First-principles data

* Bi4Al4Sc (No. 164): r²SCAN+rVV10 net spin moment 0.0 Bohr magnetons per atom
* NiCuO3 (No. 148): r2SCAN elastic shear modulus 72 GPa, E 194 GPa
* CoFeMn (No. 164), (10-12) surface plane: r2SCAN workfunction 4.8 eV
* Zn3Mn2V5 (No. 123): r2SCAN volume per atom 14 Å^3/atom
* CoBi2O4 (No. 70): r2SCAN volume per atom 15 Å^3/atom
* Al3Sc2Lu3O12 garnet: r2SCAN B_0 178 GPa
* CaBa3GeN4 (No. 52): r2SCAN volume per atom 20 Å^3/atom
* barium monoxide (No. 148): DD-r²SCANH with spin-orbit coupling E_g^dir − E_g (DD-r2SCANH) 0.47 eV
* aluminium selenide (No. 11): r²SCAN+rVV10 volume per atom 26 Å^3/atom; vs experiment: Al2Se3 (Cc): volume = 24.63 Å³/atom (diffraction)
* TiAu8 (I4/mmm): r2SCAN maximum local magnetic moment 0.89 μB, net magnetization 0.00 T, Fermi-level spin polarization magnitude 0.00 %, FM stabilisation energy against the most favourable competing order -19.4 meV per magnetic atom
* Al2ScYO6 (No. 15): HSE06 calculated electronic band gap 6.5 eV
* ScRuMoO6 (P-421m): r2SCAN (remark: the magnetic order is undecided) net spin moment 0.1 Bohr magnetons per atom